DFT results

Ta5Sr2O9 (P4/mmm)
functional: r²SCAN
reflectivity difference ΔR between polarisations at λ = 633 nm: 27 points
average interband ε_2 from 800 to 2500 nm: 7.0
spectrally averaged (700–1350 nm) volume-normalised absorption of a small nanosphere in water: 10.27 μm² per μm³
spectrally averaged (400–700 nm) volume-normalised absorption of a small nanosphere in water: 20.6 μm² per μm³

Sc4AsSe3 (I4/mmm), (100) slab
functional: r²SCAN
surface energy γ: 0.57 J m-2

Ru4CoSi (P4/mmm)
functional: r2SCAN+DMFT at 600 K with a fixed double counting
remark: with mostly assumed scattering
paramagnetic DMFT electronic thermal conductivity at 600 K: 52.3 W/m-K

Hf2Ni (I4/mcm)
functional: r²SCAN
cell volume per atom: 17.6 Å3/atom
expt.: volume 17.95 Å³/atom (diffraction)

Th3Ga4 (Immm)
functional: r²SCAN
remark: the magnetic order is undecided
magnetic moment per atom: 0.14 μB per atom

Sr2Zn3O5 (Immm)
functional: HSE
magnetic moment per atom: 0.00 μB per atom

CaCrP2O8 (C2/m)
functional: r2SCAN+U
bulk modulus B_0: 86 GPa

YBaKB6O12 (R3)
functional: r²SCAN
cell volume per atom: 12.5 Å3/atom